Calculated properties

r²SCAN predicts that trigonal Al$_{3}$Cu$_{2}$Pt (#164) has a N(E) within ~0.2 eV of E$_{F}$ of 0.210 states/eV per atom.
r²SCAN predicts that hexagonal PbHgLa (#186) (lattice parameters set to EuHgPb values) has a N(E) within ~0.2 eV of E$_{F}$ of 0.942 states/eV per atom.
r²SCAN gives TiCr2B4 (Immm) (remark: doubtful: the average over energy may be far from the value at the Fermi level itself, and can even change the other way) a N(E) within ~0.2 eV of E$_{F}$ of 0.545 states/eV per atom.
r²SCAN predicts that tetragonal SnAgZr (#139) has a N(E) within ~0.2 eV of E$_{F}$ of 0.298 states/eV per atom.
MS-B86bl gives hexagonal Ga$_{3}$Al$_{3}$Hg$_{2}$Fe (#189) a N(E) within ~0.2 eV of E$_{F}$ of 0.521 states/eV per atom, a spin polarization around the Fermi energy of -29.67 % and a largest on-site spin moment of 1.110 μ_B.
r²SCAN gives cubic Al$_{2}$Ti$_{6}$C (#225) a N(E) within ~0.2 eV of E$_{F}$ of 1.000 states/eV per atom, a spin polarization around the Fermi energy of -55.23 % and a largest on-site spin moment of 0.270 μ_B.
BEEF-vdW gives Ge3SiC6 (R3m) a N(E) within ~0.2 eV of E$_{F}$ of 0.138 states/eV per atom.
mBEEF predicts that cubic Zn$_{3}$CoSr (#221) (under 15 GPa) has a N(E) within ~0.2 eV of E$_{F}$ of 0.386 states/eV per atom.
HSE predicts that tetragonal PtCaBa (#129) (remark: doubtful) has a N(E) within ~0.2 eV of E$_{F}$ of 0.414 states/eV per atom.
MS-PBEl predicts that LaCoSi2 (Cmcm) (on the lattice of LaCoGe2) has a N(E) within ~0.2 eV of E$_{F}$ of 0.567 states/eV per atom.
GGA-PBEsol predicts that Ti5Cd3 (Cmmm) (remark: doubtful: the average over energy may be far from the value at the Fermi level itself, and can even change the other way) has a N(E) within ~0.2 eV of E$_{F}$ of 1.229 states/eV per atom.
GGA-PBEsol gives CrS (P63/mmc) (remark: not the ground state) a N(E) within ~0.2 eV of E$_{F}$ of 0.740 states/eV per atom, a spin polarization around the Fermi energy of -0.04 % and a largest on-site spin moment of 2.213 μ_B. In experiments on CrS (monoclinic, C2/c), the ordered moment is 3.4 μB (for Cr, neutron diffraction).
HSE predicts that cubic Au$_{7}$Ir (#225) has a N(E) within ~0.2 eV of E$_{F}$ of 0.393 states/eV per atom.
vdW-DF-C09 gives cubic Ir$_{3}$Co (#221) (biaxially strained by +2.4% in the (001) plane, cell otherwise fixed) a N(E) within ~0.2 eV of E$_{F}$ of 1.523 states/eV per atom, a mean carrier speed at the Fermi energy of 3.825 10⁵ m/s, a strain energy of 36.50 meV atom⁻¹ and a mean biaxial stress (tension positive) of 16.42 GPa.
WC predicts that Pd5Cu3 (P4/mmm) (+0.75% shear strain between [100] and [001]) has a N(E) within ~0.2 eV of E$_{F}$ of 1.147 states/eV per atom.
rMS-RPBEl gives orthorhombic NiSrS$_{2}$O (#63) a N(E) within ~0.2 eV of E$_{F}$ of 0.447 states/eV per atom.
MS-B86bl predicts that tetragonal CdTa$_{2}$ (#139) has a N(E) within ~0.2 eV of E$_{F}$ of 1.064 states/eV per atom and a mean carrier speed at the Fermi energy of 3.271 10⁵ m/s.
MS-B86bl gives Hf (Im-3m) a N(E) within ~0.2 eV of E$_{F}$ of 1.812 states/eV per atom and a mean carrier speed at the Fermi energy of 4.155 10⁵ m/s.
r2SCAN+D3(BJ) predicts that orthorhombic VTe$_{3}$ (#63) (under 2 GPa) has a N(E) within ~0.2 eV of E$_{F}$ of 0.443 states/eV per atom.
r²SCAN gives tetragonal Ni$_{4}$Ta$_{3}$ (#139) ((110) plane strained biaxially by +0.8%) a N(E) within ~0.2 eV of E$_{F}$ of 0.463 states/eV per atom, a strain energy of 2.346 meV atom⁻¹ and a mean biaxial stress (tension positive) of 3.350 GPa.
PBEsol+SOC gives trigonal VPtHfS$_{6}$ (#149) a N(E) within ~0.2 eV of E$_{F}$ of 0.427 states/eV per atom, a largest on-site spin moment of 1.096 μ_B and a maximum on-site orbital magnetic moment (absolute value) of 0.040 μ_B.
WC predicts that trigonal Al$_{3}$Co$_{2}$ (#164) ((11-20) plane strained biaxially by +1%) has a N(E) within ~0.2 eV of E$_{F}$ of 0.796 states/eV per atom.
r²SCAN predicts that hexagonal SnFe$_{3}$ (#194) (biaxially strained by +1% in the (10-10) plane, cell otherwise fixed) has a N(E) within ~0.2 eV of E$_{F}$ of 0.513 states/eV per atom, a spin polarization around the Fermi energy of -32.38 % and a largest on-site spin moment of 2.816 μ_B. In experiments on unstrained SnFe3 (P63/mmc), the ordered moment is 2.27 μB (single crystal, for Fe, 2 K, SQUID saturation magnetisation per Fe).
r²SCAN predicts that tetragonal IrNb (#123) ((100) plane strained biaxially by -2.4%) has a N(E) within ~0.2 eV of E$_{F}$ of 0.760 states/eV per atom, a mean carrier speed at the Fermi energy of 6.450 10⁵ m/s and a mean biaxial stress (tension positive) of -13.14 GPa.
HSE gives Hf4PtGa (I422) a N(E) within ~0.2 eV of E$_{F}$ of 0.653 states/eV per atom.
LDA gives LaCoPtSi2 (P4/nmm) (on the lattice of LaIrPtSi2) a N(E) within ~0.2 eV of E$_{F}$ of 0.611 states/eV per atom, a spin polarization around the Fermi energy of 8.02 % and a largest on-site spin moment of 0.461 μ_B.
rev-vdW-DF2 gives cubic Pd$_{3}$Zr (#221) (lattice parameters set to YPd$_{3}$ values) a N(E) within ~0.2 eV of E$_{F}$ of 0.552 states/eV per atom, a mean carrier speed at the Fermi energy of 2.142 10⁵ m/s, a VRH Poisson's ratio of 0.283, a polycrystalline longitudinal elastic wave velocity v$_{l}$ of 4.641 km s⁻¹, a v$_{t}$ (polycrystal) of 2.554 km s⁻¹ and a Θ$_{D}$ (elastic) of 327.9 K.
GGA-PBEsol predicts that tetragonal NiPt$_{2}$Fe (#123) (+1% uniaxial deformation along [100], cell otherwise fixed) has a N(E) within ~0.2 eV of E$_{F}$ of 0.918 states/eV per atom, a spin polarization around the Fermi energy of -55.26 %, a largest on-site spin moment of 3.127 μ_B, a strain energy of 1.330 meV atom⁻¹ and a σ (uniaxial, tension positive) of 3.411 GPa.
optB88-vdW predicts that orthorhombic Cu$_{2}$MgO$_{3}$ (#65) has a N(E) within ~0.2 eV of E$_{F}$ of 0.368 states/eV per atom.
r2SCAN+D3(BJ)+SOC predicts that hexagonal Zr$_{6}$SiAs$_{2}$ (#189) has a N(E) within ~0.2 eV of E$_{F}$ of 0.304 states/eV per atom.
r2SCAN+rVV10 gives orthorhombic SnHgS (#63) a N(E) within ~0.2 eV of E$_{F}$ of 0.082 states/eV per atom.
rMS-RPBEl gives Ir (iridium) ((110) plane strained biaxially by -3%) a N(E) within ~0.2 eV of E$_{F}$ of 0.829 states/eV per atom, a mean carrier speed at the Fermi energy of 8.361 10⁵ m/s, a strain energy of 72.83 meV atom⁻¹ and a mean biaxial stress (tension positive) of -29.02 GPa.